1. Be₂EuRh₂ (I4/mmm, no. 139): GGA-PBE largest atomic moment 6.59 μB, magnetisation 0.97 T, size of the spin polarisation at Fermi level 77 %, lead of parallel spins over the best other order 1 meV per magnetic atom
2. MgMnB2O5 (P-1): r2SCAN+U largest atomic moment 4.14 μB, magnetisation 0.00 T, lead of parallel spins over the best other order -14 meV per magnetic atom
3. BeCl₄Eu (I4₁/amd, no. 141): r²SCAN largest atomic moment 6.90 μB, magnetisation 0.54 T, lead of parallel spins over the best other order 0.0 meV per magnetic atom
4. Cl₆CrMnTl (F-43m, no. 216): r²SCAN largest atomic moment 4.34 μB, magnetisation 0.41 T, lead of parallel spins over the best other order 24.9 meV per magnetic atom
5. Rb2NbF6 (P-3m1): GGA-PBE largest atomic moment 0.48 μB, magnetisation 0.00 T, lead of parallel spins over the best other order -1 meV per magnetic atom
6. Li3CrO4 (Pmn21): r2SCAN+U largest atomic moment 0.79 μB, magnetisation 0.14 T, lead of parallel spins over the best other order 1 meV per magnetic atom
7. Gd₇Rh₃ (P6₃mc, no. 186): r²SCAN largest atomic moment 7.24 μB, magnetisation 2.37 T, size of the spin polarisation at Fermi level 49 %, lead of parallel spins over the best other order 6 meV per magnetic atom
8. HfMoSi (P-62m): r²SCAN largest atomic moment 0.39 μB, magnetisation 0.14 T, size of the spin polarisation at Fermi level 29 %, lead of parallel spins over the best other order 7 meV per magnetic atom
9. Be₆CoFeNi₂ (P4/mmm, no. 123): r²SCAN largest atomic moment 2.40 μB, magnetisation 0.00 T, size of the spin polarisation at Fermi level 0.0 %, lead of parallel spins over the best other order -1.6 meV per magnetic atom
10. AsCaFMn (P4/nmm, no. 129): r²SCAN largest atomic moment 3.83 μB, magnetisation 0.00 T
11. K2FeCuSb2 (P-4m2): r²SCAN largest atomic moment 3.26 μB, magnetisation 0.00 T, lead of parallel spins over the best other order -272.5 meV per magnetic atom
12. F₃Ni (Fd-3m, no. 227): r2SCAN+U largest atomic moment 1.11 μB, magnetisation 0.19 T, size of the spin polarisation at Fermi level 100 %, lead of parallel spins over the best other order 74 meV per magnetic atom
13. CsAgF5 (P21): r²SCAN largest atomic moment 0.37 μB, magnetisation 0.00 T
14. F₄MnNa (Cmm2, no. 35): r2SCAN+U (remark: the magnetic order is undecided) largest atomic moment 3.36 μB, magnetisation 0.60 T, lead of parallel spins over the best other order 0.0 meV per magnetic atom; vs experimental value: F4MnNa (P21/c): ordered moment 3.5 μB (for Mn, 4 K, neutron powder diffraction)
15. BaLiMnSb₂ (I-4m2, no. 119): r²SCAN largest atomic moment 4.13 μB, magnetisation 0.34 T, size of the spin polarisation at Fermi level 98 %, lead of parallel spins over the best other order 62 meV per magnetic atom
16. La2FeIrO6 (P21/c): r²SCAN largest atomic moment 3.78 μB, magnetisation 0.00 T, lead of parallel spins over the best other order -22 meV per magnetic atom
17. Co₅FeSi₂ (P4/mmm, no. 123): r²SCAN largest atomic moment 2.99 μB, magnetisation 1.32 T, size of the spin polarisation at Fermi level 17 %, lead of parallel spins over the best other order 81 meV per magnetic atom
18. EuGe₂Ir₂ (I4/mmm, no. 139): r²SCAN largest atomic moment 6.76 μB, magnetisation 0.88 T, size of the spin polarisation at Fermi level 45 %, lead of parallel spins over the best other order 3 meV per magnetic atom
19. Mg₈Mn₃O₁₁ (R-3m, no. 166): r2SCAN+U largest atomic moment 4.24 μB, magnetisation 0.00 T, lead of parallel spins over the best other order -48 meV per magnetic atom
20. KFe2P4 (I4/mmm): r²SCAN largest atomic moment 1.68 μB, magnetisation 0.10 T, size of the spin polarisation at Fermi level 53 %, lead of parallel spins over the best other order -14.8 meV per magnetic atom
21. EuHfO3 (Pm-3m): GGA-PBE largest atomic moment 6.85 μB, magnetisation 1.15 T, lead of parallel spins over the best other order 3 meV per magnetic atom
22. Cr₂Pu₂S₅ (P2₁/m, no. 11): r²SCAN largest atomic moment 4.87 μB, magnetisation 1.07 T, size of the spin polarisation at Fermi level 100 %, lead of parallel spins over the best other order 5 meV per magnetic atom
23. Ni2F7 (Cm): r2SCAN+U (remark: the magnetic order is undecided) largest atomic moment 2.01 μB, magnetisation 0.32 T, lead of parallel spins over the best other order 1 meV per magnetic atom
24. I₆K₂Os (P4/mnc, no. 128): r2SCAN+rVV10 largest atomic moment 1.29 μB, magnetisation 0.00 T